When RbReO4 (I41/a) is measured, the formation enthalpy is -1103 kJ/mol (evaluated thermochemical data). We ran r²SCAN on RbReO4 in I41/a and found that its formation energy is -2.05 eV/atom.
When CaCs2P2Yb in P-4m2 is calculated with r2SCAN+rVV10, the calculated Eg^SOC is 0.00 eV.
When Ba2Ga3In4Zn in P-4m2 is calculated with r²SCAN, the avg. Bader charge (Ba) is 1.24 e, the avg. Bader charge (Zn) is -0.25 e, the avg. Bader charge (In) is -0.22 e and the avg. Bader charge (Ga) is -0.45 e.
When CuCoO3 in R-3 is calculated with r2SCAN+U, the net spin moment is 0.00 μB/atom.
We ran r²SCAN on Mn4VW in F-43m and found that its ħω_p (intraband, unscreened) is 2.79 eV, its lowest bulk plasmon energy is 21.66 eV, its αs (opaque sample) is 38 %, its T_vis of a 10 nm film is 12 % and its absorptive part ε2 of the interband dielectric function averaged from 800 to 2500 nm is 50.
We ran r²SCAN on As2BaV2 in I4/mmm and found that its ωp is 2.72 eV, its rms electron group velocity at EF is 3.96 ×10⁵ m/s, its ρλ is 27.2 ×10⁻¹⁶ Ω m², its lowest Drude plasma frequency is 1.85 eV, its Drude plasma energy (maximum over directions) is 3.06 eV and its resistivity–mean free path product along the best axis is 21.1 ×10⁻¹⁶ Ω m².
We ran r²SCAN on K3Ag3ZnF8 in R-3m and found that its fluorine 2p occupation number per atom is 5.8 and its normalized first moment of the occupied F 2p projected density of states about the VBM is -3.30 eV.
We ran r²SCAN on PdPtSb4 in P21/c and found that its average Bader volume of Pd is 19.8 Å³, its average Bader volume of Pt is 22.9 Å³ and its average Bader volume of Sb is 23.9 Å³.
We ran r²SCAN on Ag5Mg3 in Cmmm and found that its crystallographic density Dx is 7.16 g cm⁻³.
When Al3RuY2 in P63/mmc is calculated with r²SCAN, the interband ε2 at 3 eV is 15 and the interband ε2 at 5 eV is 7.7.
We ran r²SCAN on As2Bi2PdPt7 in I4/mmm and found that its spectral width of the hyperbolic regime is 0.00 eV and its absorptive part ε2 of the interband dielectric function averaged from 800 to 2500 nm is 49.
We ran r2SCAN+rVV10 on AgCsPaTe3 in P21/m and found that its electron band mass is 28.00 m0.